Calculated properties

formula, symmetry, system, theory, remark, result, measured
Pt3Pd3GeSi2, P31m, "neutral Si vacancy, 27-atom cell", GGA-PBE, -, average nearest-neighbor outward relaxation at the defect site -0.056 Å; maximum atomic displacement in the host lattice 0.154 Å, -
AlVC2, R3m, -, PET-MAD-S 1.6+D3(BJ) (machine-learned potential), -, frequency of the lowest Γ-point optical mode (negative values denote imaginary frequencies) 197.8 cm⁻¹, -
orthorhombic tantalum tungsten selenide (TaW₃Se₈), Pmm2, "neutral selenium vacancy (V_Se) (site 4 of 4), 24-atom cell, chemical potentials of the pure elements", SevenNet-0 (machine-learned potential), doubtful: it includes the strain energy of another functional's geometry, E_form 2.77 eV, -
rhombohedral InSSe₂Y, R3m, "2D sheet, number of layers: 2", HSE06@PBE, doubtful, ionization potential 7.48 eV, -
rhombohedral Sb₂Se₃, R3̄m, "neutral antimony on the selenium site (Sb_Se) (6-fold site), 35-atom simulation cell, Se-rich chemical potentials", r2SCAN+rVV10, doubtful: it includes the strain energy of another functional's geometry, E_form 2.04 eV, -
tetradymite-type Sb2SeTe2, R-3m, "neutral Te-on-Se antisite, under +2% of biaxial strain in the (0001) plane, 35-atom cell, from the pure elements", PET-OMat-S+D3(BJ) (machine-learned potential), -, E_form 0.43 eV, -
FeB-type SiTi, -, "(100) surface, 6.5-Å-thick slab", GGA-PBEsol, -, D(E) averaged from about 0.2 eV below to about 0.2 eV above E_F 0.589 states/eV per atom, -
In2Si2O7, C2/m, "(110) surface, 5.2 Å film", HSE06@PBE, -, "calculated direct gap E_g,dir 3.836 eV", -
rhombohedral C₃Hf₂NZr₂, R3̄m, "(112̄0) surface, 4.9-Å-thick slab", PET-MAD-S 1.6 (machine-learned potential), -, surface energy γ 3.66 J m-2, -
monoclinic Ge₂SSe, P2₁/m, "2D sheet, 1-layer", LDA, doubtful, ionization potential 4.78 eV, "Ge2SSe (alloy, Pnma): ionisation energy = 5.6 eV (XPS)"
trigonal magnesium cadmium zinc oxide (MgCd₂Zn₃O₆), P31m, "(101̄0) surface, 5.1-Å-thick slab", r²SCAN, -, EA 4.04 eV, -
trigonal Cd₂SSe, P3m1, "(112̄0) surface, 6.3-Å-thick slab", PBE0@PBE, -, calculated band-gap energy 3.47 eV, -